formula  space group  system  functional  calculated smallest valence-to-conduction band gap at the same k-point [eV]  experiment
CaCd$_{2}$As$_{2}$  P$\bar{3}$m1, no. 164  -  BLYP  0.236  -
HfTiN2Cl2  P21/m  sheet, 1 layer  rev-vdW-DF2  1.173  -
BAl2P2As  Imm2  (100) surface, 5.5 Å film  PBE0@PBE  1.810  -
tetradymite-type Bi$_{2}$Se$_{2}$Te  -  freestanding sheet, 2-layer  HSE06@PBE  1.159  bulk Bi2Se2Te (alloy, R-3m): band gap = 0.25 eV (ARPES at 10-80 K)
B4 MgSe  -  (10$\bar{1}$0) surface, 14.6-Å-thick slab  r²SCAN+D3(BJ)  3.225  bulk MgSe (zinc blende, F-43m): band gap = 4.05 eV (300 K)
Hg$_{2}$Zn$_{3}$S$_{4}$Se  Imm2, no. 44  (010) surface, 4.0-Å-thick slab  DFT-HSE06  2.442  -
ordered Mg$_{0.5}$Zn$_{0.5}$O  R3m, no. 160  -  GLLB-SC  3.857  Mg0.5Zn0.5O (alloy, P63mc): band gap = 4.5 eV (film)
InGaAlP$_{3}$  Imm2, no. 44  (010) surface, 7.9-Å-thick slab  DFT (LDA)  1.483  -
BN  F-43m  (110) surface, 5.1 Å film  HSE03  4.525  BN (hexagonal (layered), P63/mmc): smallest direct gap = 6.42 eV (film, 300 K, photocurrent excitation spectroscopy)
GeSc$_{2}$SeTe$_{3}$  Imm2, no. 44  (010) surface, 8.7-Å-thick slab  DFT (LDA)  0.655  -
chalcopyrite BeSnP$_{2}$  -  (110) surface, 9.5-Å-thick slab  HSE06@PBE  1.370  -
orthorhombic GeSe  -  freestanding sheet, 1L  DFT-HSE06  1.520  GeSe (Pnma): smallest direct gap = 1.52 eV (nanostructure, 4 layers, diffuse reflectance)